DFT results

Crystal  Space group  System  Theory  Remark  Result  lab value
Rb2CoF6  Fm-3m  -3.6% uniaxial strain along [001], other dimensions held  HSE06  -  total magnetic moment per atom 0.11 μB/atom  -
D019 WCo3  P63/mmc  -2.4% biaxial strain in the (0001) plane  r2SCAN  -  total magnetic moment per atom 0.45 μB/atom  -
Cd1 Cu2 O3  Cmmm  -  r2SCAN  -  average volume per atom 11.6 A^3/atom  -
Al2 Mg1 Se4  Ama2  -  PBEsol  -  average volume per atom 25.0 A^3/atom  -
C14 TiCr₂  P6₃/mmc  -1% biaxial strain parallel to (0001)  WC  -  calculated energy gap 0.00 eV  -
Co1 Fe1 Ni3  Imm2  -  PET-OMat-S (machine-learned potential)  -  bulk elastic modulus 185 GPa  -
Li2MnSnSe4  I-4  +3% biaxial strain in the (110) plane  HSE06  -  calculated energy gap 2.35 eV  unstrained Li2MnSnSe4 (orthorhombic): band gap = 2.03 eV
In1 Ni1 Pt6  P4/mmm  +2% biaxial strain parallel to (100)  MGGAC  -  near-Fermi-level density of states (DOS, window half-width ≈ 0.2 eV) 1.209 states/eV per atom  -
C₂H₉N₅S₇  P-1  -  HISS  -  calculated direct band gap 2.003 eV  -
Ni1 Rh6 V5  Immm  uniaxially strained by -3% along [100]  r2SCAN  -  near-Fermi-level density of states (DOS, window half-width ≈ 0.4 eV) 0.940 states/eV per atom; strain energy Es 6.276 meV atom⁻¹; σ_uniaxial (tensile > 0) -4.765 GPa  -
Mg1 N1 Ni1  P4/mmm  -  LDA  doubtful: it includes the strain energy of another functional's geometry  E_form -0.58 eV/atom  -
Nb1 Si2 Ti3  Cmcm  -  PET-OMat-S (machine-learned potential)  -  E_form -0.68 eV/atom  -
Hf1 O6 Sr2 Zr1  Fm-3m  -  MACE-MPA-0 (machine-learned potential)  -  E_form -3.44 eV/atom  -
Hf1 O6 V3  R-3  -  HSE06  doubtful: a missing or small moment may come from starting with too little spin, or none  calculated energy gap 2.20 eV  -
Al4 Co2 Ru1  R3m  -  MACE-MPA-0 (machine-learned potential)  -  polycrystalline shear modulus in the Voigt-Reuss-Hill approximation 60.93 GPa; isotropic Young's modulus in the Voigt–Reuss–Hill (VRH) scheme 159.1 GPa; single-crystal elastic constant C11 206.8 GPa; single-crystal elastic constant C12 98.69 GPa; single-crystal elastic constant C13 80.46 GPa; single-crystal elastic constant C33 302.7 GPa  -
C₁₀H₂₄Cu₂N₄O₈  P-1  -  rVV10  not the ground state  average volume per atom 8.4 A^3/atom  volume = 8.57 Å³/atom (123 K, diffraction)
Co1 Si4 Zr4  C2/m  -  PET-OMat-S (machine-learned potential)  -  average volume per atom 16.7 A^3/atom  -
O2 Sc6 Sn1 Zr1  Cm  -  MACE-MPA-0 (machine-learned potential)  -  bulk elastic modulus 85 GPa  -
Al1 La2 Pd1  P4/mmm  -  LDA  -  near-Fermi-level density of states (DOS, window half-width ≈ 0.2 eV) 0.878 states/eV per atom; average band velocity magnitude at EF 4.191 10⁵ m/s  -
Bi1 Cl6 K1  R-3m  -  WC  -  average volume per atom 32.7 A^3/atom  -
Mg1 Na4 Se6 Si2  C2  uniaxially strained by -3% along [100]  r2SCAN  -  electron band mass 0.74 m₀  -
CsCrTe2  R3m  at 1 GPa  PBEsol  -  dilatation ΔV/V -2.554 %  -
Cd1 Mn1 Nb1 O6 Zn1  P1  ferromagnetic order  HISS  -  calculated energy gap 3.55 eV  -
Pd1 Tl6  P4/mmm  -  SevenNet-l3i5 (machine-learned potential)  -  single-crystal elastic constant C44 3.98 GPa; Poisson's ratio (Voigt–Reuss–Hill average) 0.435; aggregate compressional wave velocity VP 1.785 km/s; transverse elastic wave velocity in the polycrystal 0.607 km/s; Debye temperature (elastic) 66.68 K  -
Cd3 Mg1 Se1 Te3  Cm  -  PBEsol  -  electron band mass 0.09 m₀  -
Co4 Ga1 Ni3  I4/mmm  +0.5% biaxial strain parallel to (001)  PBEsol  -  total magnetic moment per atom 0.89 μB/atom  -
RbPrTe2  R-3m  -  PBEsol  -  E_form -1.32 eV/atom  -
Ga1 Hf2 Mn3  R-3m  pressure: 20 GPa  r2SCAN  -  unit cell dimension a 4.746 Å; c-axis lattice parameter 12.10 Å; mass per unit volume 12.49 g/cm³; mean distance to the closest neighbouring atom 2.520 Å; d_min(Ga–first shell) 2.437 Å; longest center-to-vertex distance in the Ga coordination polyhedron 2.437 Å  -
S3 Sb4 Se2 Te1  P3m1  uniaxially strained by -1.5% along [1-100]  HSE06+D3  -  calculated direct band gap 0.768 eV; strain energy Es 1.345 meV atom⁻¹; σ_uniaxial (tensile > 0) -1.081 GPa  -
Cr2Ni2C  R-3m  -  MACE-MPA-0 (machine-learned potential)  -  average volume per atom 10.3 A^3/atom  -
khatyrkite (Al₂Cu)  -  uniaxially strained by -1.5% along [100]  PBEsol  -  near-Fermi-level density of states (DOS, window half-width ≈ 0.2 eV) 0.343 states/eV per atom; strain energy Es 1.585 meV atom⁻¹; σ_uniaxial (tensile > 0) -2.236 GPa  -
Ge1 Hg1 Li2 S3 Se1  P1  P1 ordering, 50% unlike pairs  SevenNet-0 (machine-learned potential)  -  E_form -0.70 eV/atom  -